DFT results

Rb2KYF6 (space group Fm-3m, no. 225) by DFT (r2SCAN) => average Bader charge of Rb 0.92 e, average Bader charge of K 0.88 e, average Bader charge of Y 2.35 e, average Bader charge of F -0.85 e
Zr2AuZn6 (space group P-3m1, no. 164) by DFT (r2SCAN) => mean imaginary part of the interband dielectric function from 800 to 2500 nm 45
K3TlS3 (space group C2/m) by r2SCAN+rVV10 => hull distance 0.0 meV/atom, E_coh 3.11 eV/atom, crystallographic density D_x 3.22 g/cc, energy of formation including the spin-orbit interaction -1.057 eV/atom
SrCa4Ag5 (space group P4/mmm, no. 123) by DFT (r2SCAN) => elastic modulus c11 55.8 GPa, elastic modulus c12 29.3 GPa, elastic modulus c13 29.8 GPa, elastic modulus c33 56.3 GPa, elastic modulus c44 18.2 GPa, elastic modulus c66 16.5 GPa
Sc2MgAg (space group P4/mmm, no. 123) by DFT (r2SCAN) => density of states at the Fermi level 0.83 per eV per atom
KPr(SeO4)2 (space group P2_1/c, no. 14) by DFT (r2SCAN) => average volume per atom 15.0 Å³/atom; vs measured: volume 15.09 Å³/atom (diffraction)
Nb4PtC2 (space group Cmcm) by DFT (r2SCAN) => plasma frequency 3.02 eV, RMS Fermi velocity 3.37 ×10⁵ m/s, ρλ 20.8 ×10⁻¹⁶ Ω m², plasma frequency along the direction where it is lowest 2.02 eV, largest principal plasma frequency 4.17 eV, product of bulk resistivity and mean free path (ρ_0λ) along the optimal axis 12.1 ×10⁻¹⁶ Ω m²
U2Ga3Al (space group P6_3/mmc, no. 194) by DFT (r2SCAN) => net spin moment 0.00 Bohr magnetons per atom
SnS2 (tin disulfide) (space group P6_3/mmc, no. 194) by r2SCAN+rVV10 => calculated spin-orbit-corrected direct band-gap energy 1.92 eV; vs measured: SnS2 (CdI2 type (C6), P-3m1): smallest direct gap 2.88 eV (direct transition, optical absorption)
scheelite holmium chromate by r2SCAN+U => CBM effective mass 2.20 mₑ
Ba6Ti2Nb10Si8O51 (space group P1, no. 1) by DFT (r2SCAN) => VB1–VB2 splitting 0.00 eV
RbTl2MnCl5 (space group I4/mcm, no. 140) by r2SCAN+U+rVV10 => average volume per atom 28.3 Å³/atom
La6NiPt2 (space group P2_1/c, no. 14) by DFT (r2SCAN) => ρλ along the worst axis 36.7 ×10⁻¹⁶ Ω m², transport spin polarisation -7 %
V2CoPd9 (space group P4/mmm, no. 123) by DFT (r2SCAN) => zz component of the V electric-field-gradient tensor in its principal axis system -1.07 ×10²¹ V/m², EFG asymmetry (V) 0.00, magnitude of C_Q(V) 1.34 MHz, frequency of the uppermost V NQR line 0.288 MHz, zz component of the Co electric-field-gradient tensor in its principal axis system -3.27 ×10²¹ V/m², EFG asymmetry (Co) 0.00
BaPbSiS4 (space group P21/m) by r2SCAN+rVV10 => average volume of barium atoms by Bader partitioning 26.9 Å³, average volume of lead atoms by Bader partitioning 23.8 Å³, average volume of silicon atoms by Bader partitioning 5.4 Å³, average volume of sulfur atoms by Bader partitioning 30.4 Å³
Sr2CaPd7B2 (space group R-3m, no. 166) by DFT (r2SCAN) => ε_1 at 633 nm -0.26, dielectric loss factor ε″ at 633 nm wavelength 16
Sr2Ni3CuGe4 (space group P-4m2, no. 115) by DFT (r2SCAN) => bare Drude plasma energy 4.73 eV, lowest principal unscreened plasma frequency 3.62 eV, lowest plasmon frequency 14.65 eV, plasmonic figure of merit −ε′/ε″ at 633 nm 0.75, solar absorptance α_s (opaque) 37 %, visible light transmittance of a 10 nm film 45 %
Ac5Bi2O10Cl (space group C2/m) by DFT (r2SCAN) => ΔH_f -3.00 eV/atom
ScMgRh (space group I4mm, no. 107) by DFT (r2SCAN) => average volume per atom 18.4 Å³/atom
BaAu2GaSn (space group I-4m2, no. 119) by DFT (r2SCAN) => average volume of barium atoms by Bader partitioning 26.6 Å³, average volume of gold atoms by Bader partitioning 28.0 Å³, average volume of gallium atoms by Bader partitioning 18.8 Å³, average volume of tin atoms by Bader partitioning 23.0 Å³
BaPtF (space group R-3m, no. 166) by DFT (r2SCAN) => band gap pressure coefficient 21.0 meV/GPa, calculated dE_g/d ln V -1.57 eV, calculated volume deformation potential of the minimum direct band gap -1.42 eV, bulk modulus 74.5 GPa
Y2MgSe (space group R-3m) by r2SCAN+rVV10 => ΔH_f -0.99 eV/atom
FrCr5Se8 (space group C2/m, no. 12) by DFT (r2SCAN) => average volume per atom 22.6 Å³/atom
C6H4ClCu2N5 (space group Cc, no. 9) by r2SCAN+rVV10 shifted to the HSE06 gap => n (E ∥ b, λ = 589 nm) 1.84, refractive index at 589 nm nearly normal to the ab plane 2.15, n (λ = 589 nm, E at 6° to a) 2.50